DFT results

| Compound | Case | experiment | Method | Remark | Maximum zone-center phonon frequency (no LO-TO splitting) [cm-1] |
|---|---|---|---|---|---|
| rhombohedral Al4C3 | sheared by +1.8% between the [0001] and [11-20] axes | Al4C3 (R-3m): highest zone-centre phonon 864 cm⁻¹ (the highest of six Raman-active modes, at room temperature, by Raman spectroscopy, on a powder) | MACE-MPA-0+D3(BJ) (machine-learned potential) | without LO-TO splitting | 798 |